Computed values

Within PET-MAD-S 1.6 (machine-learned potential), ordered AlP$_{0.2}$As$_{0.8}$ (R$\bar{3}$m, no. 166) (+2.4% axial strain in the [0001] direction) is found to have an atomic volume of 18 Å³/atom. Tl$_2$PbBr$_4$ (C2/m, no. 12) (-1.2% axial strain in the [100] direction) was studied in PET-OMAD-S (machine-learned potential), where its atomic volume equals 35 Å³/atom. Within MS0, MgYRh2Ge2 (P-3m1) is found to have an atomic volume of 17 Å³/atom. CS$_2$ (Pa$\bar{3}$, no. 205) (under 1.5 GPa) was studied in SevenNet-0+D3(BJ) (machine-learned potential), where its atomic volume equals 25 Å³/atom. Ir$_2$PtAl$_3$ (Cmmm, no. 65) was studied in HISS, where its atomic volume equals 14 Å³/atom. Within DFT-HSE06, TaAl$_2$ (Pnma, no. 62) is found to have an atomic volume of 16 Å³/atom. Within SevenNet-l3i5+D3(BJ) (machine-learned potential), Pb$_2$GeO$_4$ (I4/mmm, no. 139) (under 16 GPa) is found to have an atomic volume of 12 Å³/atom. Within AM05, AuPd$_2$CuSn$_2$ (P3m1, no. 156) is found to have an atomic volume of 17 Å³/atom. Within DFT-PBEsol, NaTaO2 (P63/mmc) is found to have an atomic volume of 11 Å³/atom. Cu$_2$CdSiSe$_2$Te$_2$ (Fmm2, no. 42) was studied in MACE-MPA-0 (machine-learned potential), where its atomic volume equals 26 Å³/atom. A15 Ta$_3$Au (Pm$\bar{3}$n, no. 223) (biaxial ε$_∥$ = -3%, (111) plane) was studied in DFT-PBEsol, where its atomic volume equals 17 Å³/atom. In experiments on unstrained Ta3Au (Pm-3n), the volume is 17.78 Å³/atom (diffraction). ordered Mg$_{1.5}$Zn$_{0.5}$Cu (Cmmm, no. 65) was studied in PET-OMAD-S (machine-learned potential), where its atomic volume equals 16 Å³/atom. CB$_4$Cl$_6$O (R3m, no. 160) (under 1 GPa) was studied in r2SCAN+D3(BJ), where its atomic volume equals 20 Å³/atom. In the lab, CB4Cl6O (R3m) at ambient pressure shows a volume of 22.69 Å³/atom (292 K, diffraction). Within DFT-PBEsol, Y$_3$Pd$_2$Al$_7$ (R$\bar{3}$m, no. 166) (+2% axial strain in the [0001] direction) is found to have an atomic volume of 19 Å³/atom. Within PBEsol+D3, Sr2LaInTe4 (P2/m) is found to have an atomic volume of 35 Å³/atom. Within DFT-r2SCAN, monoclinic fergusonite LuNbO$_4$ (-2% axial strain in the [010] direction) is found to have an atomic volume of 12 Å³/atom.